Calculated properties

BaAu3In3 in Pmmn; r²SCAN+rVV10; calculated E$_{gap}$: 0.00 eV
Bi$_3$InS$_6$ in R3m; HSE; calculated E$_{gap}$: 1.35 eV
BiSb$_3$Se$_6$ in R3m; HSE06+D3; calculated E$_{gap}$: 0.19 eV
SmBiS3 in Pnma; HSE (remark: 4f levels left out); calculated E$_{gap}$: 2.31 eV
NaLiZnTe$_2$ in P3m1; r²SCAN+rVV10; calculated E$_{gap}$: 1.42 eV
HgCd$_4$S$_5$ in Cmc2$_1$; HSE; calculated E$_{gap}$: 1.79 eV
ErCrF$_6$ in P312; r²SCAN+U (remark: 4f levels left out); calculated E$_{gap}$: 4.06 eV
HAsO2 in Pna21; HSE; calculated E$_{gap}$: 5.43 eV
Ni$_7$FeTa$_{16}$O$_{48}$ in C2/m; r²SCAN+U; calculated E$_{gap}$: 2.08 eV
MnCr$_2$Se$_4$ in C2/m; HSE; calculated E$_{gap}$: 1.27 eV
Ca$_4$Hf$_3$TiO$_{12}$ in I4mm; HSE; calculated E$_{gap}$: 4.81 eV
Bi2GeO5 in Cmc21; HSE06 with spin-orbit coupling; calculated E$_{gap}$: 3.48 eV; vs measured: Bi2GeO5 (orthorhombic, Cmc21): optical gap = 3.35 eV (powder, nanostructure, from absorption edge near 370 nm, nanosheet microflowers, UV-vis diffuse reflectance)
Mo$_{16}$Ni$_{31}$Os in Fmm2; r²SCAN; calculated E$_{gap}$: 0.00 eV
LaPa2O6 in P-3m1; HSE; calculated E$_{gap}$: 0.91 eV
CaBi$_2$SnO$_6$ in R3; HSE; calculated E$_{gap}$: 4.34 eV
CaFe2O4-type strontium yttrium oxide; an optimally tuned hybrid with spin-orbit coupling; calculated E$_{gap}$: 6.19 eV; vs measured: band gap = 6.1 eV (vacuum-ultraviolet reflectance)
AgMg$_2$InTe$_4$ in I-42m; G0W0 with spin-orbit coupling; calculated E$_{gap}$: 2.14 eV
Ag$_8$InAl$_7$S$_{16}$ in I-4; G0W0 with spin-orbit coupling; calculated E$_{gap}$: 3.17 eV
Sr$_2$Cu$_2$CoO$_2$S$_2$ in I4/mmm; HSE; calculated E$_{gap}$: 2.73 eV
pyrochlore Ho$_2$Mn$_2$O$_7$; HSE (remark: 4f levels left out); calculated E$_{gap}$: 2.72 eV
CoSi$_{15}$N$_{32}$ in R-3; HSE; calculated E$_{gap}$: 2.04 eV
ilmenite-type cadmium metagermanate; DD-RSH-CAM with spin-orbit coupling; calculated E$_{gap}$: 4.52 eV
BiSbTe3 in R3m; HSE06 with spin-orbit coupling; calculated E$_{gap}$: 0.06 eV
CsSbTe$_2$ in R-3m; HSE; calculated E$_{gap}$: 1.17 eV
Cd2TeO5 in C2/c; r²SCAN; calculated E$_{gap}$: 1.20 eV
Pb$_2$TeO$_5$ in C2/c; HSE; calculated E$_{gap}$: 3.46 eV
In$_4$Te$_3$ (tetraindium tritelluride) in Pnnm; HSEsol; calculated E$_{gap}$: 0.50 eV; vs measured: band gap = 0.48 eV
AgCdAlTe3 in Cc; HSE; calculated E$_{gap}$: 1.62 eV
Mo$_{13}$O$_{33}$ in P1; r²SCAN+U; calculated E$_{gap}$: 0.53 eV
α′-gallium(III) sulfide in Cc; G0W0 with spin-orbit coupling; calculated E$_{gap}$: 3.38 eV; vs measured: optical gap = 3.44 eV (α, monoclinic)
LiInSiSe$_4$ in I-4; HSE; calculated E$_{gap}$: 2.89 eV
Na3VO4 in Pmn21; HSE; calculated E$_{gap}$: 5.76 eV